First-principles data

Calculations on ordered Hf0.8Zr0.2 [I4/m, No. 87] with r2SCAN yield an average DOS within approximately ±0.2 eV of the Fermi level of 1.332 states/eV per atom, a polarization-averaged intraband plasma energy of 4.845 eV, a free-carrier plasma energy in the ab plane of 5.020 eV, a free-carrier plasma energy in the c direction of 4.474 eV, a directionally averaged resistivity–mean free path product of 8.952 10⁻¹⁶ Ω m² and an in-plane ρλ product of 8.548 10⁻¹⁶ Ω m². With r2SCAN, we obtain for VIr3Al2 [P4/mmm] a calculated energy band gap of 0.00 eV. Calculations on Al3AsSb2 [P3m1, No. 156] with PBEsol (remark: doubtful: two programs disagree under PBEsol) yield a κL perpendicular to c at room temperature of 28.75 W m-1 K-1. Experimentally, Ti2Pd (I4/mmm) has a volume of 16.00 Å³/atom (diffraction). Calculations on MoSi2-type Ti2Pd with PBEsol yield a volume per atom of 15.5 Å3/atom. With PBEsol, we obtain for ordered Mg0.25Zn0.25Hg0.5S [I-42m, No. 121] an elastic tensor component C13 of 55.89 GPa, an elastic tensor component C33 of 75.02 GPa, an elastic tensor component C44 of 28.46 GPa, a VRH Poisson's ratio of 0.361, a polycrystalline P-wave velocity of 3.996 km/s and a transverse wave speed cT in a polycrystalline solid of 1.861 km/s. Calculations on Y3C [Immm, No. 71] with r2SCAN yield a formation energy of -0.29 eV per atom. Calculations on AsTeBr [P6_3mc, No. 186] with r2SCAN+D3(BJ) yield a volume per atom of 28.7 Å3/atom. Calculations on Ca3CdO4 [Pmmm, No. 47] (-1.5% biaxial (001) strain at constant perpendicular cell length) with r2SCAN yield a calculated energy band gap of 2.94 eV. Calculations on TaCo2As2 [P-3m1, No. 164] (lattice fixed to that of TaCo2P2) with PBEsol (remark: without LO-TO splitting) yield a highest Γ-point phonon frequency of 407 cm^-1. In the lab, BiSBr (SbSI type, Pnma) shows a band gap of 1.88 eV. Calculations on BiSBr [P2_1/m, No. 11] with rVV10 yield a calculated energy band gap of 1.17 eV. Calculations on RuPt [Pmma, No. 51] with PBEsol yield a resistivity ρ at 300 K of 17.8 μΩ·cm. With MS2, we obtain for K3TlIn2I6 [Cm, No. 8] (remark: doubtful: it includes the strain energy of another functional's geometry) a formation energy of -1.06 eV per atom. Calculations on TaNb3B3C [Cm] with HSE06 yield a volume per atom of 11.0 Å3/atom. With SCAN+rVV10, we obtain for Mo5Ru3 [Cmmm, No. 65] (lattice fixed to that of Ta5Ru3) an average DOS within approximately ±0.2 eV of the Fermi level of 0.936 states/eV per atom. With GW (G0W0@r2SCAN), we obtain for Mg2SeTe [I-42d] (+1.5% biaxial strain in the (100) plane) a calculated energy band gap of 3.94 eV. With SevenNet-l3i5 (machine-learned potential), we obtain for Pd3AuInSn [P3m1] a lowest optical-branch frequency at the BZ center (negative for an imaginary mode) of 43.95 cm^-1.